Calculated properties

When Ca6Bi2AsP (space group P21/c) is calculated with r²SCAN+rVV10, the hole mass (at 2° from the normal to the ab plane) is 0.37 m_e, the hole mass (along b) is 0.77 m_e and the hole mass (at 2° from a) is 1.5 m_e. We ran r2SCAN on IrK4O5 (space group I4, #79) and found that its field gradient Vzz (K) is -3.01 ×10²¹ V/m², its field gradient's asymmetry (K) is 0.89, its quadrupole coupling size (K) is 4.39 MHz and its highest NQR line (K) is 2.47 MHz. When ordered La4Ge2.5Si0.5 (space group I-4, #82) is calculated with r2SCAN, the electrons per atom (filled shells, Ge 4p) is 3.0, the band centre from the Fermi level (filled shells, Ge 4p) is -1.44 eV, the electrons per atom (filled shells, Si 3p) is 3.0 and the band centre from the Fermi level (filled shells, Si 3p) is -1.45 eV. We ran r²SCAN+U on PtNi3Ag3O8 (space group C2/m, #12) and found that its log moment slope with log volume is 1.15 and its hydrostatic bulk modulus is 115 GPa. When CrAg2KCl6 (space group R3, #146) is calculated with r²SCAN+U+rVV10, the nearest neighbours (Cr–Cl) is 2.35 Å, the nearest neighbours (Ag–Cl) is 2.65 Å and the nearest neighbours (K–Cl) is 2.97 Å. We ran r2SCAN on ZnCoSc2 (space group P4/mmm, #123) and found that its resistivity times mean free path along worst axis is 27.7 ×10⁻¹⁶ Ω m². We ran r2SCAN on AuNd2P3 (space group Pnma, #62) and found that its states at the Fermi level is 0.089 per eV per atom. We ran r2SCAN on Rh5MoSc2B2 (space group P4/mbm, #127) and found that its field gradient Vzz (Sc) is 1.47 ×10²¹ V/m², its field gradient's asymmetry (Sc) is 0.42, its quadrupole coupling size (Sc) is 7.84 MHz, its highest NQR line (Sc) is 1.65 MHz, its field gradient Vzz (Mo) is -2.21 ×10²¹ V/m² and its field gradient's asymmetry (Mo) is 0.00. We ran r2SCAN on Co4CeB4 (space group P4_2/nmc, #137) and found that its interband ε2 (0.5 eV) is 33, its interband ε2 (0.75 eV) is 33, its interband ε2 (1 eV) is 34, its interband ε2 (1.25 eV) is 37, its interband ε2 (1.5 eV) is 37 and its interband ε2 (2 eV) is 26. When PdIn (space group C2/m) is calculated with r2SCAN, the formation energy is -0.57 eV per atom. Experiment gives PdIn (Pm-3m) a formation enthalpy of -122.8 kJ/mol (powder, 320 K, liquid-tin solution calorimetry). When AcScTeO6 (space group P312) is calculated with r2SCAN, the mean Bader charge (Sc) is 2.11 e, the mean Bader charge (Ac) is 2.43 e, the mean Bader charge (Te) is 3.44 e and the mean Bader charge (O) is -1.33 e. We ran r²SCAN shifted to the HSE06 gap + SOC on ZnSrPoO (space group P6_3mc, #186) and found that its refractive index at long wavelengths is 2.63, its electronic permittivity is 6.90, its refractive index at 589 nm is 2.73, its birefringence at long wavelengths is 0.402, its birefringence at 589 nm is 0.283 and its onset of direct absorption at 1 per μm is 1.00 eV. When GaAg5 (space group C2/m, #12) is calculated with r2SCAN, the absorption of a small sphere in water (400 to 700 nm) is 21 μm²/μm³ and the absorption of a small sphere in water (700 to 1350 nm) is 1.6 μm²/μm³. When NdIr2Si2 (space group P4/nmm) is calculated with r2SCAN, the states at the Fermi level is 0.48 per eV per atom. We ran r²SCAN+rVV10 on C15H11N5O (space group P-1, #2) and found that its hole mass (at 3° from [110]) is 1.1 m_e and its hole mass (at 23° from a) is 7.9 m_e. When SrRu2Ge3 (space group Cmcm) is calculated with r2SCAN, the states at the Fermi level is 0.42 per eV per atom.